[rigid-ion Morse (force field)] Sr3Ti2SnO9 (P4/mmm, no. 123), ε_[100] = +1.2%, uniaxial: cell volume per atom = 12.6 A^3/atom
[HSE06 hybrid DFT] ScGaAl2N4 (Pm, no. 6), ε_[010] = +0.75%, uniaxial: theoretical direct band gap = 4.482 eV
[r2SCAN meta-GGA] SnSb2Te4 (I-4m2, no. 119): E_f = -0.07 eV atom⁻¹ [measured: SnSb2Te4 (R-3m): formation enthalpy = -143.6 kJ/mol (298 K, EMF measurements)]
[DFT (PBEsol)] AuCuSn2 (P-3m1, no. 164), -1.6% biaxial strain parallel to (10-10): electronic density of states near the Fermi level (within about 0.2 eV) = 0.316 states/eV per atom, average Fermi velocity = 11.59 10⁵ m/s, strain energy E_s = 2.871 meV atom⁻¹, mean in-plane normal stress in the tension-positive convention = -1.621 GPa
[DFT-LDA] θ-TaN (P-6m2): E_f = -1.57 eV atom⁻¹ [measured: TaN (phase not stated): formation enthalpy = -58.2 kcal/mol, or -1.26 eV/atom (298 K)]
[DFT (PBEsol)] beta′-AuZn, -1.2% biaxial strain parallel to (001): cell volume per atom = 15.3 A^3/atom [measured: unstrained AuZn (Pm-3m): volume = 15.58 Å³/atom (diffraction)]
[PBE0@PBE] LiNbWO6 (R3, no. 146): theoretical direct band gap = 5.285 eV
[vdW-DF-C09] D022 TaAl3: electronic density of states near the Fermi level (within about 0.2 eV) = 0.155 states/eV per atom, average Fermi velocity = 3.438 10⁵ m/s
[DFT (PBE)] rhombohedral double perovskite Ba2BiTaO6, +2% biaxial strain parallel to (0001): a = 6.277 Å, lattice constant c = 14.61 Å, density = 7.599 g cm⁻³, ⟨d_NN⟩ = 2.218 Å, shortest Ta–neighbor distance in the first coordination shell = 2.024 Å, distance from tantalum to the furthest atom in its first coordination sphere = 2.024 Å
[DFT (PBEsol)] ScMnBC (P4mm): cell volume per atom = 10.7 A^3/atom
[LDA (VWN)] Pb2SSe (P4/nmm, no. 129), [100], [001] shear strain component = +1.5%: theoretical direct band gap = 0.257 eV [measured: unstrained PbS0.5Se0.5 (alloy, Fm-3m): band gap = 0.33 eV (300 K)]
[r2SCAN meta-GGA] MgZnO2 (Imma): density = 5.307 g cm⁻³, ⟨d_NN⟩ = 2.108 Å, a = 5.998 Å, b lattice parameter = 8.480 Å, lattice constant c = 5.988 Å
[rigid-ion Morse (force field)] Ba2ZrTiO6 (Fm-3m, no. 225), +1.5% biaxial strain parallel to (001): strain energy E_s = 4.944 meV atom⁻¹, mean in-plane normal stress in the tension-positive convention = 3.738 GPa
[r2SCAN meta-GGA] Hf2ZrO6 (P-3m1, no. 164): harmonic mean of the directional hole effective masses = 0.712 m_0
[vdW-DF-C09] AuAg7InSn (Pm, no. 6): E_f = 0.06 eV atom⁻¹
[DFT (PBE)] LiHgSn (P63/mmc): E_f = -0.16 eV atom⁻¹
[PBE+D2] GaAl4As5 (Imm2, no. 44) (remark: doubtful: it includes the strain energy of another functional's geometry): E_f = -0.43 eV atom⁻¹
[DFT (PBEsol)] NbTiO4 (Pmn21, no. 31), constrained to the NbWO4 lattice: theoretical energy gap = 0.00 eV
[PET-OMat-S (machine-learned potential)] Ta3Ti5Si8 (Pmm2, no. 25): incompressibility = 133 GPa
[HSE06 hybrid DFT] ZnSiN2 (R3m, no. 160): theoretical direct band gap = 1.960 eV
[DFT-LDA] WMoO6 (Amm2, no. 38), ε_[010] = -1.5%, uniaxial: electron effective mass m* = 0.34 m_0
[DFT (PBEsol)] monoclinic wolframite ScNbO4, -2% biaxial strain parallel to (001): electron effective mass m* = 1.77 m_0
[r2SCAN meta-GGA] FePtAuNi (Pmmm, no. 47), constrained to the FePtPdNi lattice: magnetic moment per atom = 1.13 μB/atom
[GFN1-xTB (tight binding)] SiGe (P3m1, no. 156), under 2 GPa (remark: without LO-TO splitting): maximum zone-center phonon frequency (no LO-TO splitting) = 458 cm-1 [measured: Si0.5Ge0.5 (diamond-type random alloy, Fd-3m): highest zone-centre phonon = 490 cm⁻¹ (film, 300 K, Raman scattering)]